Simulation summary

formula  space group  functional  isotropic modulus of rigidity [GPa]  aggregate Young's modulus [GPa]  Poisson's ratio (polycrystalline average)  elastic tensor component C11 [GPa]  elastic tensor component C12 [GPa]  elastic tensor component C13 [GPa]  expt.
Bi2MnTe4  R-3m  r²SCAN0  14.5  36.1  0.243  68.4  22.2  10.8  -
A15 V3Ge  -  PBE+D3  53.7  148  0.378  266  170  170  C11 = 296.6 GPa (single crystal, 300 K, ultrasonic pulse technique), C12 = 104.2 GPa (single crystal, 300 K, ultrasonic pulse technique)
ZnWO4  P2/c  PBE+U  44.5  120  0.351  211  88.1  109  -
cubic Mg3Al2Si3O12  Ia-3d, no. 230  revPBE+D3  91.4  232  0.268  288  105  105  shear modulus = 90 GPa (garnet, 298 K), Poisson's ratio = 0.27 (pyrope, 298 K), C11 = 296 GPa (pyrope, single crystal, 298 K, adiabatic), C12 = 111 GPa (pyrope, single crystal, 298 K, adiabatic)
monoclinic BeAlSiO4(OH)  P2_1/c, no. 14  r²SCAN+D4  102  252  0.237  301  87.8  106  -
cubic rubidium borohydride  F-43m, no. 216  r²SCAN+D4  9.10  22.7  0.248  37.3  3.9  3.9  -
B2 thallium bromide  -  AM05  8.98  23.6  0.317  38.2  13.3  13.3  shear modulus = 8.8 GPa, Young's modulus = 24 GPa, Poisson's ratio = 0.323 (CsCl type, single crystal, 298 K, Hill average of single-crystal constants, ultrasonic pulse), C11 = 37.6 GPa (cubic, single crystal, 298 K), C12 = 14.58 GPa (cubic, single crystal, 298 K)
Be  P63/mmc  HSE06+D3  184  380  0.0344  351  32.7  3.8  shear modulus = 147 GPa, Young's modulus = 300 GPa (bulk), Poisson's ratio = 0.08 (I-70A commercial grade), C11 = 292.3 GPa (single crystal, 298 K, adiabatic), C12 = 27 GPa (hexagonal, single crystal, 298 K, adiabatic), C13 = 14 GPa (single crystal, 298 K, adiabatic)
rock-salt KBr  Fm-3m  rev-vdW-DF2  8.71  22.1  0.270  40.7  3.8  3.8  shear modulus = 7.86 GPa (rock salt, 300 K, Hill average of single-crystal constants, ultrasonic pulse), Young's modulus = 26.9 GPa (cubic, single crystal), Poisson's ratio = 0.275 (rock salt, 300 K, Hill average of single-crystal constants, ultrasonic pulse), C11 = 34.68 GPa (cubic, single crystal, 298 K), C12 = 5.7 GPa (NaCl structure, single crystal, 298 K, adiabatic, ultrasonic)
tetragonal diiron arsenide  P4/nmm, no. 129  vdW-DF3-opt2  40.8  113  0.380  206  96.8  135  -
Mg10Si3O14(OH)4  Pnn2  DFT (PBE)  86.2  213  0.238  250  60.9  87.6  Mg10Si3O14(OH)4 (superhydrous B, Pnnm): shear modulus = 96.99 GPa (Hill average of single-crystal elastic constants), Poisson's ratio = 0.24 (Hill average of single-crystal elastic constants)
orthorhombic PbFeO(BO3)  Pnma, no. 62  hybrid DFT (HSE06)  37.0  93.7  0.267  57.7  40.4  60.4  -
dioptase (CuSiO3·H2O)  -  LAK  42.4  112  0.317  158  78.2  66.3  -
hcp Tc  P63/mmc  OFR2  140  367  0.310  518  251  195  shear modulus = 123 GPa (hcp, polycrystal, 298 K), Young's modulus = 322 GPa (hcp), Poisson's ratio = 0.31 (hcp)
cubic sodium chlorate  -  PBE0  14.0  35.4  0.265  47.6  13.8  13.8  shear modulus = 13.56 GPa (cubic, 298 K, Hill average of single-crystal constants, resonance), Poisson's ratio = 0.271 (cubic, 298 K, Hill average of single-crystal constants, ultrasonic pulse), C11 = 48.9 GPa (single crystal, 299 K), C12 = 14.2 GPa (cubic, single crystal, 298 K)
bixbyite indium oxide  Ia-3, no. 206  rVV10  55.5  148  0.329  218  107  107  In2O3 (phase not stated): Young's modulus = 160.03 GPa (film, 298 K, crystallised by plasma bombardment at -800 V bias, on glass, 30 nm indentation depth, nanoindentation)
hexagonal Ti2GaN  P6_3/mmc, no. 194  hybrid DFT (HSE06)  126  307  0.214  349  84.6  108  -
niningerite (magnesium sulfide)  -  RPBE  48.6  118  0.216  127  40.5  40.5  -
orthorhombic yttrium orthoaluminate  Pnma, no. 62  PBE+D3  117  294  0.252  302  130  126  -
Cs2W3O9(TeO3)  P63  rev-vdW-DF2  31.7  80.5  0.268  159  60.2  30.6  -
FeV2O4  Fd-3m  optB86b-vdW  42.6  119  0.396  235  169  169  -
B2 CoAl  Pm-3m  BLYP  100  250  0.247  272  111  111  Young's modulus = 300 GPa
ureyite (NaCrSi2O6)  -  AM05  72.7  182  0.252  209  87.6  56.3  -
modified-fluorite ruthenium dioxide  -  r²SCAN0  167  427  0.275  488  231  231  -
iron pyrite (FeS2)  -  RPBE  128  295  0.155  368  30.1  30.1  shear modulus = 132.5 GPa (pyrite, isotropic polycrystalline average), Young's modulus = 299.9 GPa (pyrite), Poisson's ratio = 0.16 (pyrite), C11 = 379.4 GPa (pyrite, single crystal, 298 K), C12 = 31 GPa (pyrite, single crystal, 298 K)
chalcopyrite cadmium germanium arsenide  -  DFT (PBEsol)  28.9  74.9  0.294  88.8  47.3  48.5  shear modulus = 29.5 GPa, Young's modulus = 76.2 GPa, Poisson's ratio = 0.315, C11 = 94.5 GPa (tetragonal, single crystal, 298 K), C12 = 60.5 GPa (single crystal), C13 = 59.6 GPa (single crystal)
AlB2-type scandium diboride  -  DFT (PBEsol)  205  458  0.120  517  51.0  73.6  Young's modulus = 480 GPa (experiment quoted from Levchenko et al.)
cubic tantalum  Im-3m, no. 229  hybrid DFT (HSE06)  69.0  186  0.348  275  169  169  shear modulus = 70 GPa, Young's modulus = 186 GPa (wire), Poisson's ratio = 0.337, C11 = 262 GPa (bcc), C12 = 157 GPa (cubic, single crystal, 298 K, adiabatic)
rock-salt tantalum carbide  Fm-3m, no. 225  r²SCAN0  254  617  0.216  827  130  130  shear modulus = 216 GPa (room-temperature experiment of Brown et al. 1966), Young's modulus = 537 GPa (room-temperature experiment of Brown et al. 1966), Poisson's ratio = 0.24 (experiment of Brown et al. 1966), C11 = 595 GPa (B1, single crystal, ultrasonics), C12 = 150 GPa (B1, single crystal, neutron data)
scheelite-type lithium gadolinium fluoride  -  r²SCAN0  33.6  89.4  0.329  121  59.0  67.1  -
AlTi4N3  P63/mmc  BEEF-vdW  151  360  0.196  401  101  103  shear modulus = 127 GPa, Young's modulus = 310 GPa, Poisson's ratio = 0.22 (polycrystal, 295 K, ultrasonic pulse-echo)
trigonal magnesium bismuthide  -  PBE0  15.6  41.7  0.332  69.3  35.6  21.3  shear modulus = 13.4 GPa (resonant ultrasound spectroscopy), Young's modulus = 36 GPa (by resonant ultrasound spectroscopy)